{"compound": "Na2LiF3", "space_group": "C2/m", "method": "PBEsol, of the electrons alone", "optical index n": 1.397, "birefringence": 0.000}
{"compound": "vacancy-ordered double perovskite Rb2PdBr6", "space_group": "Fm-3m", "method": "HSE06", "calculated E_gap [eV]": 1.25}
{"compound": "magnesium metagermanate", "space_group": "R32, #155", "method": "r2SCAN", "DOS effective mass of electrons m_de [m₀]": 0.33, "electron effective mass in the lightest direction [m₀]": 0.34, "largest principal value of the conduction-band effective mass tensor [m₀]": 0.35, "vertical energy gap from the conduction band edge to the next band up [eV]": 3.91, "m*_DOS,h [m₀]": 18.51, "smallest principal effective mass of holes [m₀]": 4.03}
{"compound": "BiSbI₄Cl₂", "space_group": "Cm, #8", "method": "r2SCAN+D4", "atomic volume [A^3/atom]": 40.4}
{"compound": "Heusler Ni₂ZrAl", "method": "r2SCAN", "lowest principal value of ρ_e-ph at room temperature from the r2SCAN functional [uOhm cm]": 57.94, "resistivity anisotropy ρ_max/ρ_min (r2SCAN)": 1, "r2SCAN electron-phonon resistivity at 77 K in the Ziman approximation [uOhm cm]": 12.17, "phonon-limited (1/ρ)(dρ/dT) at room temperature from r2SCAN [% per K]": 0.35, "Drude relaxation time at room temperature (r2SCAN) [fs]": 4.1, "r2SCAN plasma frequency [eV]": 4.53}
{"compound": "K₃RhCl₆", "space_group": "P2₁/c, #14", "method": "r2SCAN+rVV10", "atomic volume [A^3/atom]": 26.8}
{"compound": "Na₂InSn", "space_group": "Pmmm, #47", "method": "r2SCAN+rVV10", "atomic volume [A^3/atom]": 25.3}
{"compound": "LuCuTeSe", "space_group": "P3m1, #156", "method": "HSE06", "calculated E_gap [eV]": 1.39}
{"compound": "Pd₃H₄", "space_group": "R-3m, #166", "method": "r2SCAN+rVV10", "highest Drude plasma frequency along any direction [eV]": 6.65, "ħω_p,max − ħω_p,min [eV]": 0.02}
{"compound": "orthorhombic lanthanum chromium oxide", "method": "r2SCAN", "atomic volume [A^3/atom]": 11.8, "measured": "volume = 11.76 Å³/atom (293 K, diffraction)"}
{"compound": "sodium hafnate", "space_group": "C2/m, #12", "method": "r2SCAN", "shear modulus μ [GPa]": 62, "E-modulus [GPa]": 153}
{"compound": "Li₂Zn₂In₃P₅", "space_group": "I-4m2, #119", "method": "r2SCAN+rVV10", "atomic volume [A^3/atom]": 20.4}